MgAl in P2/m (+1% uniaxial strain along [001]) was studied in SevenNet-0 (machine-learned potential), where its volume equals 19.8 Å³ per atom. Within MACE-MPA-0 (machine-learned potential), InLi7O4 in C2/m is found to have a volume of 13.0 Å³ per atom. Within rev-vdW-DF2, Pd3AlPb2I2 in Imm2 is found to have a volume of 26.4 Å³ per atom. Within vdW-DF2, MoCrO3S3 in Pm (at 1.5 GPa) is found to have a volume of 21.2 Å³ per atom. GaAl3N4 in Pm was studied in MACE-MPA-0 (machine-learned potential), where its volume equals 10.9 Å³ per atom. Within PBEsol, CsGaOSe in Pmm2 (at 4 GPa) is found to have a volume of 22.9 Å³ per atom. Y2AuAgSb4 in P-4m2 was studied in r²SCAN, where its volume equals 24.4 Å³ per atom. Within LDA, ScAl3O6 in R3 is found to have a volume of 9.0 Å³ per atom. Y2InGaO6 in P-6m2 (at 8 GPa) was studied in PBE, where its volume equals 13.0 Å³ per atom. Within EAM (force field), CoCu in C2/m (R-3m order) is found to have a volume of 11.4 Å³ per atom. MoGaAs in I4mm (-1.6% biaxial strain in the (110) plane) was studied in PET-OMAD-S (machine-learned potential), where its volume equals 14.5 Å³ per atom. InGa2Bi3 in P3m1 (-1.6% biaxial strain in the (0001) plane) was studied in PBEsol, where its volume equals 33.1 Å³ per atom. tetragonal BiOBr in P4/nmm was studied in PET-OMat-S+D3(BJ) (machine-learned potential), where its volume equals 20.7 Å³ per atom. Measurements on it find a volume of 20.64 Å³/atom (diffraction). Within PW91, MoIr in R-3m is found to have a volume of 15.2 Å³ per atom. As measured, MoIr (Pmma) has a volume of 14.64 Å³/atom (diffraction). Within MACE-MPA-0 (machine-learned potential), Sc2O2S in I4/mmm is found to have a volume of 14.0 Å³ per atom. As measured, Sc2O2S (P63/mmc) has a volume of 13.43 Å³/atom (diffraction). Within PBE+D3(BJ), Sn4S7Se in Cm (+2% uniaxial strain along [001]) is found to have a volume of 23.1 Å³ per atom. Within MACE-MPA-0 (machine-learned potential), Si4C3Ge in Cm (-1.5% uniaxial strain along [100]) is found to have a volume of 12.8 Å³ per atom. Within PET-OMAD-S (machine-learned potential), TiMo7 in C2/m (-2% uniaxial strain along [001]) is found to have a volume of 15.2 Å³ per atom. Sc2Ru3Cu3C2 in P4mm was studied in PET-MAD-S 1.6 (machine-learned potential), where its volume equals 13.1 Å³ per atom. Within PBE, rutile-type FeF2 is found to have a volume of 12.5 Å³ per atom. In the lab, it shows a volume of 12.16 Å³/atom (diffraction). cubic K2SiF6 in Fm-3m was studied in r²SCAN, where its volume equals 14.4 Å³ per atom. In the lab, K2SiF6 (Fm-3m) shows a volume of 14.99 Å³/atom (diffraction). Within vdW-DF, HfZr3O8 in P-4m2 is found to have a volume of 11.9 Å³ per atom. NbZr2O6 in Immm was studied in PBE, where its volume equals 10.9 Å³ per atom. RuCo2Si6 in Immm (at 7.5 GPa) was studied in PBEsol, where its volume equals 12.8 Å³ per atom. In2GaAlO6 in R3 was studied in PBE, where its volume equals 11.0 Å³ per atom. SiP2O7 in P63/m (+3% biaxial strain in the (0001) plane) was studied in PBEsol, where its volume equals 12.3 Å³ per atom. In the lab, unstrained SiP2O7 (P21/c) shows a volume of 10.88 Å³/atom (diffraction). CuSbBr4 in P2/m (at 4 GPa) was studied in PBE, where its volume equals 26.6 Å³ per atom. Within PET-OMAD-S (machine-learned potential), Cu3GaN in Pm-3m is found to have a volume of 12.0 Å³ per atom. InS in Pnma was studied in PET-OMat-S (machine-learned potential), where its volume equals 24.3 Å³ per atom. In the lab, it shows a volume of 23.28 Å³/atom (diffraction). Within MACE-MPA-0 (machine-learned potential), Li4Pd2AgAl in R-3m is found to have a volume of 14.2 Å³ per atom. LaPb3 in Pm-3m was studied in MACE-MPA-0 (machine-learned potential), where its volume equals 30.5 Å³ per atom. In the lab, it shows a volume of 30.16 Å³/atom (diffraction). BaAg2O2 in P-3m1 was studied in r²SCAN, where its volume equals 17.5 Å³ per atom.